Ag<sub>2</sub>Cu<sub>2</sub>O<sub>8</sub>PbPd<sub>2</sub> (Fmmm, orthorhombic) by DFT-r2SCAN => crystallographic density D<sub>x</sub> 6.69 g/cm³, E<sub>coh</sub> 3.76 eV/atom, DOS at the Fermi level 0.318 per eV per atom
BrC<sub>4</sub>NdSe (Pm, monoclinic) by r²SCAN+rVV10 => formation energy per atom -0.9 eV/atom
Cl<sub>2</sub>Sn (P6<sub>3</sub>/m, hexagonal) by r²SCAN+rVV10 => calculated min. direct gap 3.09 eV; vs experimental value: Cl2Sn (Pnma): band gap = 3.9 eV (300 K, diffuse reflectance)
Fe<sub>2</sub>MnO<sub>4</sub> (I-42m, tetragonal) by r²SCAN+U => formation energy per atom -1.7 eV/atom; vs experimental value: Fe2MnO4 (Fd-3m): formation enthalpy = -1230 kJ/mol (298 K, thermochemical tables)
Cs3LiPb4 (R3m) by DFT-r2SCAN => crystallographic density D<sub>x</sub> 4.79 g/cm³, energy relative to competing phases 115 meV/atom, E<sub>coh</sub> 2.15 eV/atom
NaMnWCl6 (R3) by r²SCAN with spin-orbit coupling in second variation => orbital moment m<sub>L</sub> of the most magnetic atom calculated with r²SCAN 0.004 μB
BeCoO<sub>6</sub>Te<sub>2</sub> (P2<sub>1</sub>, monoclinic) by r²SCAN+U => total magnetic moment per atom 0.0 μB per atom
As<sub>3</sub>NdSbZn<sub>4</sub> (R3m, rhombohedral) by DFT-r2SCAN => crystallographic density D<sub>x</sub> 6.03 g/cm³, DOS at the Fermi level 0.212 per eV per atom
Ag<sub>9</sub>Ge<sub>2</sub>IO<sub>8</sub> (C2/m, monoclinic) by DFT-r2SCAN => crystallographic density D<sub>x</sub> 6.86 g/cm³, energy relative to competing phases 11 meV/atom, E<sub>coh</sub> 3.54 eV/atom, DOS at the Fermi level 0.04 per eV per atom
CuLuS<sub>2</sub> (P2<sub>1</sub>/c, monoclinic) by DFT-HSE06 => calculated min. direct gap 2.38 eV
Co2SnSe3S (Cm) by a study of an altermagnet's splitting in HSE06 (with r²SCAN's k-mesh correction) => mean altermagnetic spin-splitting energy calculated with the HSE06 hybrid functional 0.077 eV
CF<sub>2</sub>Y<sub>2</sub> (R-3m, rhombohedral) by r²SCAN+rVV10 => total magnetic moment per atom 0.0 μB per atom
Cs<sub>3</sub>NiO<sub>5</sub>Si (P2<sub>1</sub>/m, monoclinic) by r²SCAN+U (remark: the magnetic order is undecided) => largest local moment 0.83 μB, magnetisation μ<sub>0M</sub> 0.05 T, min(E<sub>non</sub>-FM) − E<sub>FM</sub> 0.0 meV per magnetic atom
MnRbSe<sub>2</sub> (I-4m2, tetragonal) by DFT-HSE06 => calculated energy band gap 0.0 eV
F<sub>5</sub>Na<sub>2</sub>Ni (C2/c, monoclinic) by r²SCAN+U => mean atomic volume 13 Å^3/atom
TlBr3 (I4132), temperature: 300 by Boltzmann equation in PET-MAD (on a structure that the potential relaxed and DFT didn't) => average lattice thermal conductivity at room temperature from the Boltzmann transport equation with a machine-learned potential 0.30 W m⁻¹ K⁻¹, lattice thermal conductivity along the most conductive direction at room temperature from the Boltzmann transport equation with a machine-learned potential 0.30 W m⁻¹ K⁻¹, phonon thermal conductivity κ<sub>ph</sub> in the direction where it is lowest, from the Boltzmann equation with an ML potential at room temperature 0.30 W m⁻¹ K⁻¹, anisotropy factor κ<sub>lat</sub>(max)/κ<sub>lat</sub>(min) at room temperature from the BTE with MLIP force constants 1.00, mean lattice contribution to the thermal conductivity at room temperature with all elements monoisotopic (Boltzmann equation, machine-learnt potential) 0.30 W m⁻¹ K⁻¹, MLIP-predicted mean relative line width of the phonon modes at room temperature from the Peierls-Boltzmann equation 7.7 %
AsLiNa<sub>2</sub> (P6<sub>3</sub>/mmc, hexagonal) by the RPA on formation and cohesion (on PBEsol's orbitals) => ΔE<sub>f</sub>^RPA -0.62 eV/atom, cohesive energy E<sub>coh</sub> from ACFDT-RPA 2.20 eV/atom
Ag<sub>3</sub>As<sub>2</sub>K<sub>3</sub> (R-3m, rhombohedral) by r²SCAN+rVV10 => formation energy per atom -0.4 eV/atom
NbNS (P3m1) by r²SCAN+rVV10 => total magnetic moment per atom 0.0 μB per atom
AsAuNa<sub>2</sub> (Cmcm, orthorhombic) by DFT-HSE06 => calculated min. direct gap 0.81 eV, calculated E<sub>gap</sub> with SO coupling 0.70 eV, crystallographic density D<sub>x</sub> 5.78 g/cm³, energy relative to competing phases -71 meV/atom
As<sub>2</sub>La<sub>2</sub>Sc (P4/mbm, tetragonal) by a learned potential, on a structure that the potential relaxed and DFT didn't => mean atomic volume of the structure optimised with a machine-learned potential and not with DFT 25.46 Å^3/atom, formation energy from a machine-learning potential on its own relaxed structure without DFT relaxation -1.331 eV/atom, MLIP energy above competing phases (MLIP-relaxed structure, no DFT relaxation) 77 meV/atom
SnS2 (P42/mnm) by DFT-r2SCAN => formation energy per atom -0.3 eV/atom; vs experimental value: SnS2 (hexagonal, P-3m1): formation enthalpy = -153.6 kJ/mol (298.15 K)
Au<sub>4</sub>Ho (P2<sub>1</sub>/m, monoclinic) by DFT-PBE => crystallographic density D<sub>x</sub> 16.22 g/cm³, DOS at the Fermi level 0.33 per eV per atom
CsHg<sub>3</sub>MnPt<sub>4</sub> (Cm, monoclinic) by the learned potential PET-OMATPES, at its own relaxed structure and not DFT's => MLIP-relaxed volume 24.57 Å^3/atom, formation energy after relaxation with a machine-learned potential only -0.105 eV/atom, E<sub>hull</sub> (ML potential only, no DFT relaxation) 267 meV/atom